Computed values

| compound | space group | case | method | remark | result | experimental value |
|---|---|---|---|---|---|---|
| sodium orthothioborate | C2/c, no. 15 | neutral F interstitial, 28-atom supercell | hybrid DFT (HSE06) | doubtful: the moment doesn't fit the electron count, so bands are partly filled on this k-mesh | theoretical largest gap near EF 3.142 eV; theoretical E_LUMO − E_HOMO 0.000 eV; total spin moment ms of the cell 0.550 μ_B; largest on-site spin moment 0.181 μ_B | - |
| weberite-type La3NbO7 | Pnma, no. 62 | substitutional Sr on the La site (6-fold site), 1 of 12 replaced | RS-DDH | doubtful: the k-mesh, or the interpolation on it, may be too coarse | theoretical largest gap near EF 4.149 eV; theoretical E_LUMO − E_HOMO 0.136 eV | undoped La3NbO7 (phase not stated): band gap 3.9 eV (powder) |
| selenium(IV) oxide | P212121, no. 19 | substitutional S on the Se site, 1 of 8 replaced | r2SCAN+D4 | - | theoretical largest gap near EF 3.562 eV; theoretical E_LUMO − E_HOMO 3.562 eV | - |
| AlGd3O6 | Cmc21, no. 36 | neutral O vacancy defect (site 4 of 4), 40-atom supercell | DD-r2SCANH | - | theoretical largest gap near EF 3.934 eV; theoretical E_LUMO − E_HOMO 2.096 eV; total spin moment ms of the cell 84 μ_B; largest on-site spin moment 6.955 μ_B | - |
| CsMnBr3 | P63/mmc | neutral Mn vacancy, 30-atom cell | DD-r2SCANH | not the ground state | theoretical largest gap near EF 3.446 eV; theoretical E_LUMO − E_HOMO 1.846 eV; total spin moment ms of the cell 23 μ_B; largest on-site spin moment 4.601 μ_B | - |
| silicon dioxide | I-42d, no. 122 | substitutional Sb on the Si site, 1 of 16 replaced | hybrid DFT (HSE06) | - | theoretical largest gap near EF 3.322 eV; theoretical E_LUMO − E_HOMO 1.659 eV; total spin moment ms of the cell 1 μ_B; largest on-site spin moment 0.162 μ_B | undoped SiO2 (quartz, P3121): band gap 9.0 eV (approximate) |
| GaIn3P4 | Pmm2, no. 25 | neutral interstitial P, 32-atom supercell | DFT (r2SCAN) | doubtful: a missing or small moment may come from starting with too little spin, or none | theoretical largest gap near EF 0.484 eV; theoretical E_LUMO − E_HOMO 0.000 eV | In0.75Ga0.25P (P63mc): band gap 1.6 eV (nanostructure, 10 K, photoluminescence assigned to band-to-band emission) |
| RbICl | P-1 | Na substituting for Rb, 1 in 10 | hybrid DFT (HSE06) | - | theoretical largest gap near EF 2.913 eV; theoretical E_LUMO − E_HOMO 2.913 eV | - |
| gallium monosulfide | R-3m, no. 166 | substitutional Al on the Ga site, 25% Al doping | DSH | - | theoretical largest gap near EF 2.765 eV; theoretical E_LUMO − E_HOMO 2.765 eV | GaS (3-layer polytype, R-3m): band gap 2.55 eV (film, room-temperature photoluminescence) |
| C5Si3Ti2 | Imm2, no. 44 | - | PBE0 | - | theoretical largest gap near EF 2.305 eV; theoretical E_LUMO − E_HOMO 2.305 eV | - |
| Ag2CdS2Se2Si | C2, no. 5 | - | HSE12 | - | theoretical largest gap near EF 2.062 eV; theoretical E_LUMO − E_HOMO 2.062 eV | - |
| 2H-CuAlO2 | P63/mmc | Tl substituting for Al, 1 in 18 | DFT (LDA) | - | theoretical largest gap near EF 1.564 eV; theoretical E_LUMO − E_HOMO 1.564 eV | - |
| AlIn4P3Sb2 | I-4m2, no. 119 | substitutional Ge on the Sb site, 1 of 6 replaced | r2SCAN+D3(BJ) | - | theoretical largest gap near EF 0.521 eV; theoretical E_LUMO − E_HOMO 0.000 eV | - |
| SnS2 | I-42d | Bi substituting for Sn, 1 in 10 | hybrid DFT (HSE06) | - | theoretical largest gap near EF 1.370 eV; theoretical E_LUMO − E_HOMO 0.987 eV; total spin moment ms of the cell 1 μ_B; largest on-site spin moment 0.152 μ_B | undoped SnS2 (CdI2 type, berndtite, P-3m1): band gap 2.2 eV |
| Ba3Zr2TiO9 | P-3m1 | neutral Ba interstitial, 30-atom cell | DFT-PBEsol | - | theoretical largest gap near EF 2.227 eV; theoretical E_LUMO − E_HOMO 0.000 eV | - |
| Hf2S10Sn3 | P-3m1, no. 164 | neutral Hf vacancy defect, 45-atom supercell | r2SCAN+D3(BJ)-ATM | - | theoretical largest gap near EF 1.099 eV; theoretical E_LUMO − E_HOMO 1.099 eV | - |
| copper zinc tin sulfide | I-4, no. 82 | substitutional W on the Sn site, 1 of 4 replaced | hybrid DFT (HSE06) | - | theoretical largest gap near EF 0.943 eV; theoretical E_LUMO − E_HOMO 0.943 eV; total spin moment ms of the cell 2 μ_B; largest on-site spin moment 1.189 μ_B | - |
| BiCa2I | R-3m, no. 166 | neutral I vacancy defect, 28-atom supercell | hybrid DFT (HSE06) | - | theoretical largest gap near EF 0.528 eV; theoretical E_LUMO − E_HOMO 0.528 eV; total spin moment ms of the cell 1 μ_B; largest on-site spin moment 0.012 μ_B | - |
| SrH4O2Cl2 | C2/c | Se substituting for Cl, 1 in 8 | HSE06+D3(BJ) | - | theoretical largest gap near EF 3.380 eV; theoretical E_LUMO − E_HOMO 1.831 eV; total spin moment ms of the cell 1 μ_B; largest on-site spin moment 0.507 μ_B | - |
| Ag2MgSe4Sn | I-42m, no. 121 | substitutional Cd on the Ag site, 1 of 10 replaced | r2SCAN+rVV10 | - | theoretical largest gap near EF 0.345 eV; theoretical E_LUMO − E_HOMO 0.000 eV | - |
| CuRb2Se4Ta | P-1, no. 2 | - | DSH | - | theoretical largest gap near EF 3.767 eV; theoretical E_LUMO − E_HOMO 3.767 eV | - |
| Cd4MgS8Zn3 | Cm, no. 8 | neutral Zn on the Cd site (site 3 of 4), 32-atom supercell | LMBJ | - | theoretical largest gap near EF 3.118 eV; theoretical E_LUMO − E_HOMO 3.118 eV | - |
| InGa3P4 | Amm2 | - | optB86b-vdW | - | theoretical largest gap near EF 0.997 eV; theoretical E_LUMO − E_HOMO 0.997 eV | - |
| Cd3Te8Zn5 | Cm, no. 8 | substitutional Cl on the Te site (site 6 of 8), 1 of 24 replaced | DFT-PBEsol | - | theoretical largest gap near EF 0.527 eV; theoretical E_LUMO − E_HOMO 0.000 eV | - |